First-principles data

Sr₂MnSnO₆ [P4/mmm, No. 123]; DFT-PBE (remark: not the ground state); largest spin moment on one atom 2.967 μB
AgNiMo₂O₈ [C2/c, No. 15]; PBE+U; largest spin moment on one atom 1.790 μB
manganochromite (MnCr₂O₄); DFT (r2SCAN); largest spin moment on one atom 4.376 μB
YW₂VO₈ [P2/c, No. 13]; DFT (r2SCAN); largest spin moment on one atom 2.140 μB
Cs₃CuNiO₄ [Cmcm, No. 63]; DFT (r2SCAN); largest spin moment on one atom 0.000 μB
CoAg₂Al [P3m1, No. 156]; DFT-PBEsol (remark: doubtful); largest spin moment on one atom 1.128 μB
Fe₂₀B₆Sn₃ [Fm-3m, No. 225]; DFT-PBE; largest spin moment on one atom 2.230 μB
Bi₂AlFeO₆ [R3, No. 146], uniaxial strain ε = +3% along [0001]; DFT-PBEsol (remark: not the ground state); largest spin moment on one atom 3.948 μB; energy relative to the unstrained cell 4.555 meV/atom; uniaxial stress, positive in tension 4.447 GPa
Sc₉Ni₅Ge₈ [Immm, No. 71]; DFT-PBE; largest spin moment on one atom 0.000 μB
GeFe₄O₇ [P3, No. 143]; PBE+U; largest spin moment on one atom 4.230 μB
Ba3MnNbO7 [Aea2]; DFT (r2SCAN); largest spin moment on one atom 3.750 μB
BaMnPBi [I4/mmm, No. 139]; DFT (LDA); largest spin moment on one atom 3.412 μB
corundum-type V₂O₃ [R-3c, No. 167], uniaxial strain ε = +2% along [1-100]; hybrid DFT (HSE06); largest spin moment on one atom 1.475 μB; vs experiment: unstrained V2O3 (R-3c): ordered moment = 1.2 μB (for V)
MnP-type FeAs [Pnma, No. 62], biaxially strained by +3% in the (001) plane; DFT-PBEsol; largest spin moment on one atom 1.089 μB; mean in-plane stress, positive in tension 7.994 GPa; vs experiment: unstrained FeAs (MnP type, Pnma): ordered moment = 0.5 μB (for Fe, double-helical spin order)
MnPS3, sheet; HSEsol (remark: not the ground state); largest spin moment on one atom 4.498 μB
monoclinic NiWO₄, uniaxial strain ε = +2% along [100]; B3LYP (remark: not the ground state); largest spin moment on one atom 1.688 μB; vs experiment: unstrained NiWO4 (P2/c): ordered moment = 2.25 μB (single crystal, for Ni, single-crystal neutron diffraction)
Na2GdSi4 [Ima2]; PBE+U; largest spin moment on one atom 7.000 μB
EuPbSeTe [R3m, No. 160]; DFT-PBEsol; largest spin moment on one atom 6.614 μB
Ta3VS10 [P4mm], at 2 GPa; vdW-DF-cx (remark: doubtful); largest spin moment on one atom 0.412 μB
MgCr4Se8 [R3m]; hybrid DFT (HSE06); largest spin moment on one atom 3.237 μB
Y₂ZnCrO₆ [P2₁/c, No. 14]; PBE+U; largest spin moment on one atom 2.090 μB
NaCoZr₂F₁₁ [C2/m, No. 12], uniaxial strain ε = -2% along [010]; DFT-PBEsol; largest spin moment on one atom 2.567 μB; uniaxial stress, positive in tension -2.788 GPa
PbMnTiO₄ [I4mm, No. 107]; LDA+U; largest spin moment on one atom 3.513 μB
MnVF5 [C2/c]; PBE+U; largest spin moment on one atom 4.690 μB